| compound | symmetry | functional | remark | result | lab value |
|---|---|---|---|---|---|
| BaLa2In2S7 | Pbam, #55 | SCAN | - | formation energy -1.8 eV per atom | - |
| 2H-tin disulfide | - | r2SCAN0, Reuss's bound, as under hydrostatic pressure | - | bulk modulus 11 GPa | bulk modulus 27.9 GPa |
| bismuth telluroiodide | P3m1, #156 | B3LYP | it relaxed far from the starting structure; the highest of several in any direction | LO phonon at Γ 146 cm⁻¹ | - |
| chalcopyrite CdGeAs2 | I-42d | PBE+D3 | - | volume 25 Å³ per atom | - |
| ThOS | P4/nmm | r2SCANh | - | calculated band gap 2.1 eV | band gap 2.22 eV (single crystal, single-crystal optical absorption) |
| strontium nitrate | Pa-3, #205 | r2SCAN0 | - | lattice constant a 7.740 Å | a = 7.78 Å (293 K) |
| chalcopyrite copper aluminum diselenide | - | DFT-PBE | - | formation energy -0.6 eV per atom | - |
| MgB4 | Pnma | PBE+D3 | - | calculated least direct gap 0.80 eV | - |
| lithium thiogallate | Pna21, #33 | DFT-HSE06 | - | volume 20 Å³ per atom | volume 19.90 Å³/atom (diffraction) |
| hexagonal lanthanum oxysulfide | - | PBE0 | - | lattice constant a 4.046 Å; lattice constant c 6.945 Å | a = 4.052, c = 6.946 Å (hexagonal, powder, XRD Rietveld refinement) |
| c-boron arsenide | - | DFT-PBE | - | bulk modulus 132 GPa | bulk modulus 142 GPa (cubic, single crystal) |
| Na2SrGeS4 | R3c, #161 | HSEsol | - | calculated least direct gap 3.82 eV | band gap 3.8 eV (powder, optical absorption edge) |
| half-Heusler TiCoSb | F-43m | BLYP | - | net magnetic moment 0.0 μB per atom | - |
| wurtzite copper hydride | - | DFT-r2SCAN | - | isotropic shear modulus 36.9 GPa; isotropic Young's modulus 100 GPa; elastic constant C12 93.4 GPa; elastic constant C13 95.6 GPa; elastic constant C33 169 GPa; elastic constant C44 37.7 GPa | - |
| HoMnO3 | P63cm | optB88-vdW | 4f moments left out | net magnetic moment 0.3 μB per atom | - |
| zinc-blende GaP | F-43m | AM05 | without LO-TO splitting | highest zone-center phonon frequency 355 cm⁻¹ | highest zone-centre phonon 364.2 cm⁻¹ (far-infrared ellipsometry) |